DFT results

- Os$_{3}$C$_{4}$O$_{4}$I$_{8}$ (C2/m, no. 12): r2SCAN+D3 cell volume per atom 28 Å³/atom
- KTlF$_{4}$ (potassium thallium fluoride) (I4$_{1}$/amd, no. 141): optB86b-vdW cell volume per atom 15 Å³/atom
- silver metavanadate (AgVO$_{3}$) (C2/c, no. 15): PBE cell volume per atom 16 Å³/atom; vs expt.: volume 14.08 Å³/atom (diffraction)
- double perovskite Cs$_{2}$NaMoCl$_{6}$: PBE cell volume per atom 30 Å³/atom
- Mg$_{2}$MnN$_{2}$ (magnesium manganese nitride) (I4/mmm, no. 139): r2SCAN cell volume per atom 12 Å³/atom
- Na2Ba2OTe2 (P4/nmm): r2SCAN+rVV10 cell volume per atom 31 Å³/atom
- Ca$_{2}$Mn$_{3}$O$_{8}$ (calcium manganese oxide) (C2/m, no. 12): PBE cell volume per atom 12 Å³/atom; vs expt.: volume 11.53 Å³/atom (diffraction)
- HgCdSe2 (C2/c): r2SCAN+rVV10 cell volume per atom 26 Å³/atom
- MnZrBr$_{6}$ (manganese zirconium bromide) (P$\bar{3}$1c, no. 163): r2SCAN+U+rVV10 cell volume per atom 30 Å³/atom
- K$_{5}$Nd$_{2}$Te$_{3}$ (potassium neodymium telluride) (R$\bar{3}$m, no. 166): r2SCAN cell volume per atom 51 Å³/atom
- Hf$_{2}$GeO$_{6}$ (P321, no. 150): HSE06 cell volume per atom 11 Å³/atom
- europium orthosilicate (Eu$_{2}$SiO$_{4}$) (P$\bar{3}$m1, no. 164): r2SCAN cell volume per atom 15 Å³/atom; vs expt.: Eu2SiO4 (Pnma): volume 14.10 Å³/atom (diffraction)